Simulation summary

Sr2FeO3F (P4/nmm), +0.5% biaxial strain in the (001) plane; r2SCAN meta-GGA; maximum spin magnetic moment on a single atom 3.949 μB
NaNbSSe (#187); MACE-MPA-0 (machine-learned potential); cell volume per atom 19.6 Å³ per atom
AlInP2 (#115); DFT-LDA; electron effective mass m* 0.24 m_e
CdMgS4Sn2 (#65); PET-OMAD-S (machine-learned potential); cell volume per atom 21.2 Å³ per atom
pyrite-type P2Pt (#205); SevenNet-l3i5 (machine-learned potential); cell volume per atom 15.9 Å³ per atom; vs measured: volume 15.40 Å³/atom (diffraction)
BrClCs2 (#12), ε_biax = -0.8% in the (001) plane; DFT (PBE); electron effective mass m* 0.40 m_e
ErNbO4 (#119), ε_biax = +4.5% in the (001) plane; SevenNet-0 (machine-learned potential); ΔE vs. the undeformed cell 41.01 meV/atom; average in-plane normal stress (+ tensile, − compressive) 9.565 GPa
ZrTiGe2Si2 (C2), +3% biaxial strain in the (001) plane; rSCAN; calculated energy gap 0.00 eV
Bi2RuCoO6 (P4/mmm); SevenNet-0 (machine-learned potential) (remark: without LO-TO splitting); highest optical phonon frequency at Γ 600 cm^-1
palladosilicide (Pd2Si); PET-OMat-S (machine-learned potential); cell volume per atom 14.4 Å³ per atom; vs measured: volume 13.94 Å³/atom (diffraction)
CoFeSiZn (#216), external pressure of 9 GPa; BLYP; net magnetic moment μ 0.85 μ_B/atom
wurtzite CuI, ε_[0001] = +3%, uniaxial; AM05 (remark: doubtful); uniaxial normal stress (compression negative) 2.032 GPa
OPb, sheet; DFT (PBE); conduction band minimum below the vacuum level 2.02 eV
NiPdSi2 (#11), ε_biax = +2% in the (001) plane; DFT (PBE); lattice constant a 5.527 Å; unit-cell parameter b 3.481 Å; c-axis lattice parameter 5.801 Å; mass density 6.585 g/cm³; average nearest-neighbor distance ⟨d_NN⟩ 2.356 Å; minimum first-shell coordination distance d_min of Pd 2.454 Å
Cd2SeTe (#166); PET-OMAD-S (machine-learned potential); cell volume per atom 24.6 Å³ per atom
MnCoNi2 (Pmmm), +0.5% uniaxial strain along [001]; AM05; net magnetic moment μ 0.00 μ_B/atom
Cl4PbSn, sheet; DFT (PBE); calculated minimum direct band gap 2.911 eV
GaInN2 (#115); DFT (PBEsol); mass density 6.627 g/cm³; average nearest-neighbor distance ⟨d_NN⟩ 2.014 Å; lattice constant a 3.336 Å; c-axis lattice parameter 4.784 Å; mean N-site bond distance (CN = 4) 2.056 Å
Hf2VZr (#44); DFT (PBEsol) (remark: doubtful: it includes the strain energy of another functional's geometry); enthalpy of formation 0.11 eV per atom
MnNb6O21Ti2 (#8); PBE+U; enthalpy of formation -2.99 eV per atom
Pb2SSe (#10), ε_biax = +1% in the (010) plane; PET-MAD-S 1.6 (machine-learned potential); cell volume per atom 28.5 Å³ per atom
GaBN2 (P3m1); DFT (PBEsol); cell volume per atom 8.6 Å³ per atom
B2CoFe (#11); r2SCAN meta-GGA; N(E) within ~0.4 eV of E_F 0.533 states/eV per atom; spin polarization near the Fermi level -40.53 %; maximum spin magnetic moment on a single atom 1.630 μB
O4PY (#141), using the YAsO4 cell parameters; DFT (PBE); average nearest-neighbor distance ⟨d_NN⟩ 1.719 Å; mean P-site bond distance (CN = 4) 1.577 Å
Ga4Se3Te (#156); PBE+D3(BJ); lattice constant a 3.859 Å; c-axis lattice parameter 32.16 Å; mass density 5.153 g/cm³; average nearest-neighbor distance ⟨d_NN⟩ 2.492 Å; minimum first-shell coordination distance d_min of Te 2.620 Å; longest center-to-vertex distance in the Te coordination polyhedron 2.621 Å
S6SnTaTi (#156), ε_biax = +1% in the (0001) plane; r²SCAN+D3(BJ); lattice constant a 3.517 Å; c-axis lattice parameter 17.44 Å; mass density 4.800 g/cm³; average nearest-neighbor distance ⟨d_NN⟩ 2.490 Å; minimum first-shell coordination distance d_min of S 2.443 Å; longest center-to-vertex distance in the S coordination polyhedron 2.533 Å
PdPtSi2 (#26), ε_[001] = -2%, uniaxial; PET-MAD-S 1.6 (machine-learned potential); cell volume per atom 14.8 Å³ per atom
C2SiZr (#156), ε_biax = -0.8% in the (0001) plane; DFT (PBEsol); softest optical mode frequency at q = 0 (negative if unstable) -42.98 cm^-1
MnFePt6 (P4/mmm); revPBE; calculated energy gap 0.00 eV
TiW (P21/m), +1.5% biaxial strain in the (001) plane; DFT (PBEsol); lattice constant a 2.787 Å; unit-cell parameter b 4.530 Å; c-axis lattice parameter 5.148 Å; mass density 12.07 g/cm³; average nearest-neighbor distance ⟨d_NN⟩ 2.678 Å; minimum first-shell coordination distance d_min of W 2.678 Å
GeO4Zr (#14); HSE06@PBE; calculated minimum direct band gap 4.109 eV
AsGa2InP2 (#119); GFN1-xTB (tight binding) (remark: without LO-TO splitting); highest optical phonon frequency at Γ 337 cm^-1